With vdW-DF-cx, we obtain for an As_S center in rhombohedral gallium(II) sulfide in R-3m, No. 166 (+2.4% biaxial strain in the (0001) plane, 1/32 doping) a calculated widest band gap in the vicinity of the Fermi level of 0.700 eV and a calculated gap between the highest occupied and lowest unoccupied levels of 0.000 eV. As measured, GaS (3-layer polytype, R-3m) has a band gap of 2.55 eV (film, room-temperature photoluminescence).

Calculations on a Sb_Si center in hexagonal diamond silicon in P63/mmc, No. 194 (-1.5% biaxial strain in the (0001) plane, 1/36 doping) with PBEsol yield a calculated widest band gap in the vicinity of the Fermi level of 0.287 eV and a calculated gap between the highest occupied and lowest unoccupied levels of 0.000 eV. In experiments on undoped Si (4-layer polytype, P63/mmc), the band gap is 1.2 eV (optical transmission).

With HSE06@PBE, we obtain for a P_O center (site 1 of 4) in monoclinic SnSiO4 in P21, No. 4 (1 out of 16) a calculated widest band gap in the vicinity of the Fermi level of 2.414 eV, a calculated gap between the highest occupied and lowest unoccupied levels of 2.414 eV, a net spin magnetization integrated over the cell of 1 μB and a largest local magnetic moment (spin contribution) of 0.326 μB.

Calculations on a F_O center in hexagonal titanium dioxide in P6422, No. 181 (doped with 16.7% fluorine) with HSE06 yield a calculated widest band gap in the vicinity of the Fermi level of 3.734 eV, a calculated gap between the highest occupied and lowest unoccupied levels of 0.839 eV, a net spin magnetization integrated over the cell of 1 μB and a largest local magnetic moment (spin contribution) of 0.499 μB. In the lab, undoped TiO2 (anatase, I41/amd) shows a band gap of 3.2 eV.

Calculations on an I_Se center in orthorhombic HgZnSSe in Pmm2, No. 25 (1 out of 8) with revPBE yield a calculated widest band gap in the vicinity of the Fermi level of 0.250 eV and a calculated gap between the highest occupied and lowest unoccupied levels of 0.000 eV.

Calculations on trigonal Cd3SSe2 in P3m1, No. 156 with r2SCAN+rVV10 yield a calculated widest band gap in the vicinity of the Fermi level of 1.097 eV and a calculated gap between the highest occupied and lowest unoccupied levels of 1.097 eV.

Calculations on a neutral Se-on-Te antisite (site 6 of 8) in Bi5SbSeTe8 in P1 (30-atom cell) with PBE+D3 yield a calculated widest band gap in the vicinity of the Fermi level of 0.203 eV and a calculated gap between the highest occupied and lowest unoccupied levels of 0.203 eV.

With HSE06+D3(BJ), we obtain for orthorhombic AlBN2 in Pmc21, No. 26 a calculated widest band gap in the vicinity of the Fermi level of 5.411 eV and a calculated gap between the highest occupied and lowest unoccupied levels of 5.411 eV.

Calculations on SnGeSi2O8 in Cmmm with PBEsol yield a calculated widest band gap in the vicinity of the Fermi level of 2.486 eV and a calculated gap between the highest occupied and lowest unoccupied levels of 2.486 eV.

With rev-vdW-DF2, we obtain for a F_O center (4-fold site) in A-lanthanum oxide (1 out of 18) a calculated widest band gap in the vicinity of the Fermi level of 3.816 eV and a calculated gap between the highest occupied and lowest unoccupied levels of 0.000 eV. As measured, undoped La2O3 (P-3m1) has a band gap of 6.0 eV.

With HSE06, we obtain for Al substituting for Co in CoF2 in P42/mnm (under -1.6% of biaxial strain in the (001) plane, 1 in 8) (remark: doubtful) a calculated widest band gap in the vicinity of the Fermi level of 1.740 eV.

With rSCAN, we obtain for tetragonal Hf2GeSiO8 in I-4m2, No. 119 a calculated widest band gap in the vicinity of the Fermi level of 5.550 eV and a calculated gap between the highest occupied and lowest unoccupied levels of 5.550 eV.

Calculations on a neutral Vac_Ge center (site 2 of 2) in monoclinic Ge3SiO8 in C2, No. 5 (24-atom simulation cell) with PBE+D3(BJ) yield a calculated widest band gap in the vicinity of the Fermi level of 2.972 eV and a calculated gap between the highest occupied and lowest unoccupied levels of 2.972 eV.

Calculations on monoclinic yttrium niobate in P2/c, No. 13 with PBE0 yield a calculated widest band gap in the vicinity of the Fermi level of 5.732 eV and a calculated gap between the highest occupied and lowest unoccupied levels of 5.732 eV. When YNbO4 (C2/c) is measured, the band gap is 4.4 eV (transmittance).

With PBEsol, we obtain for a neutral Li_i center in CuAu-ordered GaAlN2 in P-4m2, No. 115 (32-atom simulation cell) a calculated widest band gap in the vicinity of the Fermi level of 2.786 eV and a calculated gap between the highest occupied and lowest unoccupied levels of 0.000 eV.

Calculations on MoSeTe in P3m1 with r2SCANh yield a calculated widest band gap in the vicinity of the Fermi level of 0.714 eV and a calculated gap between the highest occupied and lowest unoccupied levels of 0.714 eV.